* diamond cubic Si: GGA-PBE bulk modulus 88 GPa [measured: bulk modulus = 99 GPa (diamond)]
* monoclinic As2Te3 (space group C2/m, monoclinic): PBE+D3(BJ) bulk modulus 35 GPa [measured: bulk modulus = 24 GPa (powder, high-pressure X-ray diffraction)]
* In4SbP3 (space group P-43m), on the lattice of In4SbAs3: SevenNet-l3i5 (machine-learned potential) bulk modulus 33 GPa
* VMn2Si (space group Fm-3m): r²SCAN (remark: doubtful) bulk modulus 105 GPa